Kr (krypton) (space group Fm-3m) | PET-OMat-S+D3(BJ) (machine-learned potential) | Hill shear modulus: 1.00 GPa | Young's modulus (Voigt–Reuss–Hill average): 2.78 GPa | elastic constant C11: 4.81 GPa | elastic constant C12: 3.61 GPa | elastic constant C44: 1.41 GPa | polycrystalline Poisson's ratio ν (Hill average): 0.385
Fe3CrNb4 (space group P4/mmm) | DFT (r2SCAN) (remark: doubtful) | formation energy per atom: 0.07 eV/atom
In3PtPd (space group P2/m) | DFT (r2SCAN) | avg. NN distance at the Pd site (10 neighbors): 2.872 Å
BiIn2Cu (space group R3m) | mTASK | density of states N(E) averaged over approximately EF ± 0.2 eV: 0.388 states/eV per atom | average Fermi velocity: 9.886 10⁵ m/s
CrUBa2O6 (space group Fm-3m) | mTASK | net magnetic moment μ: 0.40 Bohr magnetons per atom
C2H7NS (space group Cc), 1.5 GPa | HSE06+D3 | computed minimum direct band gap: 5.084 eV | hole eff. mass (directional harmonic avg.): 1.214 mₑ
Ni5Pt3Mn2 (space group P4/mmm) | MACE-MPA-0 (machine-learned potential) | elastic constant C44: 108.9 GPa | polycrystalline Poisson's ratio ν (Hill average): 0.324 | speed of sound (longitudinal, polycrystalline): 4.743 km s⁻¹ | polycrystalline shear wave velocity: 2.419 km s⁻¹ | elastic Debye temperature θD: 343.2 K
TaAlMg2O6 (space group R3), keeping the Mg2ScTaO6 lattice | r2SCAN+rVV10 | computed band-gap energy: 4.69 eV
GaCuDy2 (space group P4/mmm), ε_[001] = -2.25%, uniaxial | hybrid DFT (HSE06) (remark: not the ground state) | cell volume per atom: 21.9 Å³/atom
VSe2 (space group P-3m1), spins ferromagnetic | vdW-DF-C09 | computed band-gap energy: 0.00 eV
CNAS (Ca3Al3Si2NbO14) | DFT-PBEsol | wavenumber of the lowest-lying optical phonon at the Brillouin zone centre (negative if imaginary): 71.33 cm^-1 | direction-averaged optical dielectric constant: 3.407 | direction-averaged n(0): 1.846 | extraordinary minus ordinary refractive index: 0.070
PdCo2Fe4Mn (space group P4/mmm) | DFT (r2SCAN) | density of states N(E) averaged over approximately EF ± 0.4 eV: 0.711 states/eV per atom | spin polarisation in the vicinity of the Fermi level: -61.17 % | largest local magnetic moment (spin contribution): 3.359 μB | E − E(I4/mmm ordering): 5.632 meV per atom
Sr10N4SeS3 (space group P1), (010) plane strained biaxially by -3%, remaining dimensions unchanged | AM05 | me*: 0.29 mₑ
Ti3C2Si (space group P63/mmc), (10-10) plane strained biaxially by +1% | HSEsol | cell volume per atom: 11.8 Å³/atom [measured: unstrained Ti3C2Si (P63/mmc): volume = 12.06 Å³/atom (diffraction)]
Hg4CdZnS2Se4 (space group Cm) | hybrid DFT (HSE06) | formation energy per atom: -0.45 eV/atom
Mo2W2SeTe7 (space group P3m1), ε_[1-100] = -1%, uniaxial | r2SCANh | computed minimum direct band gap: 1.028 eV